Simulation summary

Experimentally, Mg3Al2Si3O12 (Ia-3d) has a = 11.454 Å (diffraction). According to PBE+D3, Mg3Al2Si3O12 (space group Ia-3d) has an a of 11.481 angstrom.